K3BaCu7S6 (C2/m): theory against experiment

Volume. Calculations give 21.32 Å³/atom with r2SCAN. In the lab it is 21.35 Å³/atom (100 K, diffraction) and 21.34 Å³/atom (100 K, diffraction).